First-principles data

- La2RhPdB2N2 in C2: PBEsol (remark: doubtful: it relaxed to a cell whose proportions differ from the given one's by over 8%) density of states within about 0.4 eV of the Fermi level 0.301 states/eV per atom, energy relative to the P-4m2 order -4.779 meV/atom
- CuAl in Cmcm: PBEsol volume 13.4 Å³ per atom; vs measured: CuAl (C2/m): volume 14.03 Å³/atom (diffraction)
- Ca4SSe3 in R-3m: LDA (remark: doubtful: it includes the strain energy of another functional's geometry) formation energy -2.15 eV per atom
- Ta2NbN3 in P-6: r2SCAN volume 11.4 Å³ per atom